Computed values

Formula  Symmetry  Case  Method  Remark  Result  experimental value
SrPd₂Pt₃ intermetallic  P6/mmm  (30-31) face  PBEsol  -  surface energy 1.6 J/m2  -
1T-PdTe₂  -  -  vdW-DF-cx  -  volume 24 Å³/atom  volume = 23.90 Å³/atom (113 K, diffraction)
La₃BiO₆ (lanthanum bismuth oxide)  R-3  -  HSE06  -  volume 18 Å³/atom  -
CdBe₄Te₅ (cadmium beryllium telluride)  I-4m2  -  a search for surface states (r2SCAN)  may differ on a face or cut of like energy  theoretical reach of empty surface states into the gap 0.24 eV; theoretical reach of filled surface states into the gap 0.00 eV; theoretical part of the gap that surface states fill 0.24 eV  -
BiNiSe  P213  (100) surface  the study of adsorption in HSE06 (starting from r2SCAN's structures)  -  adsorption energy of H by HSE06 0.119 eV; adsorption energy of CO by HSE06 -0.49 eV; adsorption energy of H less that of CO by HSE06 0.61 eV  -
Hf₆CN₂  P-31m  dilute-limit Y incorporation  r²SCAN  -  heat of solution of Y 0.89 eV; heat of solution of Y at saturation 0.94 eV; change of volume by one atom of Y 5.6 Å³  -
Ag2MgSiS4  I-4  -  HSE06  -  energy of formation -0.8 eV/atom  -
ZnTe (zinc telluride)  F-43m  -  r2SCAN+rVV10  -  mean surface energy of the equilibrium shape 0.443 J/m²; share of the equilibrium shape on its main form of face 98 %; flatness of the equilibrium shape 1; elongation of the equilibrium shape 1; sphericity of the equilibrium shape 0.91; formation energy of a 5 nm particle -0.430 eV per atom  surface energy = 0.56 J/m² ((110) face, fracture energy, fracture experiments)
V-phase Ti₄Ni₄Si₇  -  -  r²SCAN  -  mean energy of a set of vacancies 1.11 eV  -
Ru₃PdAl₄ intermetallic  Pmmm  -  r²SCAN  -  volume 13 Å³/atom  -
FeCoSi2  P21  -  PBEsol  -  mean surface energy of the equilibrium shape 2.484 J/m²; flatness of the equilibrium shape 1.01; elongation of the equilibrium shape 1.01; sphericity of the equilibrium shape 0.96; formation energy of a 5 nm particle -0.461 eV per atom  -
Mn₂Fe₃Co₆Ge (manganese iron cobalt germanide)  Immm  -  r²SCAN  -  volume 12 Å³/atom  -
HgBeTe₂ (mercury beryllium telluride)  I-42d  silver incorporated on the mercury sublattice (AgHg)  a hydrogen-like model (on r2SCAN+rVV10's band mass)  a hydrogen-like estimate  defect's acceptor level, above the valence-band top 0.02 eV; defect's deepest level, from the nearer band edge 0.02 eV  -
DyAg₇Al₅ intermetallic  Imm2  -  r²SCAN  -  mean energy of a set of vacancies 0.89 eV  -
Zr₄SiN₂  Cmcm  interstitial sulfur (Sᵢ)  r²SCAN  -  binding energy of one added S atom -1.73 eV; volume that one added S atom takes up 15.8 Å³; change of the cell's net moment with one S atom added 0.00 μB  -
(11-2)-oriented ordered Hf₀.₅Ti₂.₅C₂ surface  C2/m  -  r²SCAN  -  work function 3.8 eV  -